Simulation summary

Heusler LiAg2In in Fm-3m (+1% uniaxial strain along [111]) was studied in CHGNet 0.3.0 (machine-learned potential), where its volume per atom equals 18 Å³/atom. Measurements on unstrained LiAg2In (Fm-3m) find a volume of 17.72 Å³/atom (diffraction).

Within SevenNet-0 (machine-learned potential), fergusonite yttrium niobate is found to have a volume per atom of 13 Å³/atom. Experiment gives it a volume of 12.36 Å³/atom (diffraction).

Within PET-OMAD-S (machine-learned potential), cinnabar-phase mercury selenide in P3_121 is found to have a volume per atom of 23 Å³/atom. Measurements on HgSe (F-43m) find a volume of 27.98 Å³/atom (diffraction).

Na8Ti3SnO12 in C2 was studied in GGA-PBEsol, where its volume per atom equals 11 Å³/atom.

Gd3Pd20As6 in Fm-3m was studied in PBE+U, where its volume per atom equals 17 Å³/atom.

Within GGA-PBEsol, MnGaTe2I in P2/m (remark: doubtful: it relaxed to a cell whose proportions differ from the given one's by over 8%) is found to have a volume per atom of 29 Å³/atom.

monoclinic Ge1 O3 Sn1 in C2/m ((001) biaxial strain, ε = -1.5%) was studied in vdW-DF-cx, where its volume per atom equals 13 Å³/atom.

rhombohedral Cr1 Ni1 Te2 in R3m was studied in BLYP (remark: doubtful), where its volume per atom equals 28 Å³/atom.